B3LYP gives Ba2SrCl6 in P-62m a calculated E_gap of 6.11 eV.
LDA (VWN) predicts that Ge3Si in P3m1 (+2% biaxial strain in the (0001) plane) has a calculated E_gap of 0.00 eV.
DFT-r2SCAN gives LaHfP2 (lanthanum hafnium phosphide) in No. 166 (keeping the SrHfP2 lattice) a calculated E_gap of 0.00 eV.
r2SCAN+D3(BJ) predicts that InAlPAs in No. 25 has a calculated E_gap of 1.37 eV.
DFT-HSE06 predicts that CuTi2SbP2 in Pmm2 has a calculated E_gap of 0.00 eV.
DFT-HSE06 gives AlSH in No. 187 a calculated E_gap of 0.00 eV.
HSE06+D3 predicts that YTeBr in No. 59 (biaxial ε_∥ = +2%, (001) plane) has a calculated E_gap of 2.21 eV.
vdW-DF2 predicts that K2HgSe (potassium mercury selenide) in No. 225 has a calculated E_gap of 1.63 eV.
DD-r2SCANH predicts that magnesium sulphide in No. 129 has a calculated E_gap of 4.54 eV.
DFT (LDA) predicts that KRb2P (potassium rubidium phosphide) in No. 225 has a calculated E_gap of 0.31 eV.
AM05 predicts that Zr3Ti6CN2 in C2/m (+2.4% biaxial strain in the (001) plane) has a calculated E_gap of 0.00 eV.
DFT-HSE06 gives In3AlP3Sb in No. 160 (keeping the In3AlAs3Sb lattice) a calculated E_gap of 0.00 eV.
HISS predicts that the La-Ru-Rh compound LaRuRh in No. 74 has a calculated E_gap of 0.00 eV.
DFT-HSE06 predicts that ordered Cd0.2Zn0.8O in No. 160 has a calculated E_gap of 1.70 eV.
DD-RSH-CAM+SOC gives IrSbP in No. 14 a calculated E_gap of 1.14 eV.
SCAN0 gives Mg3BN3 in P63/mmc (+3% uniaxial strain along [1-100]) a calculated E_gap of 3.16 eV.
DFT-HSE06 gives cubic antiperovskite Ni3InC a calculated E_gap of 0.00 eV.
HISS+SOC gives the Ti-Ta-Nb compound TiTa2Nb5 in No. 139 (keeping the TiTa2W5 lattice) a calculated E_gap of 0.00 eV.
Experiment gives unstrained Pt (Fm-3m) a band gap of 0 eV (a metal, no gap). DFT-HSE06 gives platinum in No. 225 (biaxial ε_∥ = +0.5%, (110) plane) a calculated E_gap of 0.00 eV.
Measurements on GeSe2 (amorphous, glass) find an optical gap of 2.24 eV (approximate). GLLB-SC predicts that germanium diselenide in No. 92 has a calculated E_gap of 2.11 eV.
HISS gives Cu2HgGeS2Te2 in C2 a calculated E_gap of 1.18 eV.
optB88-vdW predicts that HfTa in Fd-3m (on the lattice of HfW) has a calculated E_gap of 0.00 eV.
HISS predicts that Y3Sb2S in No. 164 has a calculated E_gap of 0.00 eV.
DFT-HSE06 predicts that SbSe5 in No. 10 has a calculated E_gap of 0.00 eV.
optB86b-vdW gives Sc4TiVNi6 in C2/m (at 5 GPa) a calculated E_gap of 0.00 eV.
DFT-HSE06 gives HfSn2GeO8 in No. 10 a calculated E_gap of 3.48 eV.
Experiment gives TaAl (phase not stated) a band gap of 0 eV (metallic, no gap). optB88-vdW gives TaAl in I41/amd a calculated E_gap of 0.00 eV.
PBE0 gives Al3BP4 in No. 160 a calculated E_gap of 2.58 eV.
DFT-HSE06 gives NbW3CN3 in No. 187 a calculated E_gap of 0.00 eV.
HSE03+SOC predicts that WRuCu2 in Amm2 has a calculated E_gap of 0.00 eV.
DFT-HSE06 predicts that RbCs2P in Fm-3m has a calculated E_gap of 1.11 eV.
DFT-HSE06 predicts that the Ca-Ir-Al compound CaIr2Al3 in No. 123 has a calculated E_gap of 0.00 eV.